First-principles data

CSi2 (space group C2/m, no. 12), -1.6% equibiaxial strain in (100) by GGA-PBE → electronic DOS g(E_F) 0.214 states/eV per atom, ΔE vs. the undeformed cell 5.624 meV atom⁻¹, mean in-plane stress σ_∥ (positive = tensile) -4.085 GPa
hexagonal Ag2O (space group P-3m1), +1% uniaxial strain along [11-20] by PBE+D4 → electronic DOS g(E_F) 0.668 states/eV per atom, Fermi-surface average of v_F 3.683 10⁵ m/s, ΔE vs. the undeformed cell 0.192 meV atom⁻¹, uniaxial stress σ (positive in tension) 0.478 GPa
RuSrO3 (space group Imma, no. 74), at 5 gigapascals by GGA-PBE (remark: doubtful: the run may have ended in a false, metastable or unconverged electronic or spin state) → electronic DOS g(E_F) 1.058 states/eV per atom, largest on-site spin moment 0.000 μ_B [measured: RuSrO3 (Pnma) at ambient pressure: ordered moment = 1.4 μB (for Ru, neutron powder diffraction)]
NbHfSr2O6 (space group P4/mmm, no. 123), constrained to the Ba2HfNbO6 lattice by GGA-PBE → electronic DOS g(E_F) 0.256 states/eV per atom
CoTe (space group P63/mmc, no. 194), -0.75% equibiaxial strain in (0001) by r²SCAN+SOC → electronic DOS g(E_F) 0.632 states/eV per atom, ΔE vs. the undeformed cell 1.298 meV atom⁻¹, mean in-plane stress σ_∥ (positive = tensile) -1.681 GPa
TiWN2 (space group P3m1, no. 156) by LAK → electronic DOS g(E_F) 0.543 states/eV per atom
NbTa2Si6 (space group C222, no. 21) by SCAN → electronic DOS g(E_F) 0.337 states/eV per atom
WC-type HfN by GGA-PBE → electronic DOS g(E_F) 0.906 states/eV per atom, Fermi-surface average of v_F 3.125 10⁵ m/s